Calculated properties

In the lab, unstrained Co2EuSi2 (I4/mmm) shows a band gap of 0 eV (a metal, no gap).
Task: estimate the DFT-PBE result for Co₂EuSi₂ (I4/mmm) (-3% (001) biaxial strain).
Answer: calculated electronic band gap 0.00 eV

Task: estimate the HSE06@PBE result for MoWO₆ (Cmm2).
Answer: calculated electronic band gap 2.76 eV

Q: What does GW (G0W0 from PBE) give for SnPb3O4 (I4mm) (-2.4% biaxial strain in the (001) plane)?
A: The calculated electronic band gap is 1.14 eV.

When unstrained BN (hexagonal, P63/mmc) is measured, the band gap is 5.9 eV (direct).
Q: What does GLLB-SC give for w-BN (P63mc) (+2.4% uniaxial strain along [1-100])?
A: The calculated electronic band gap is 7.73 eV.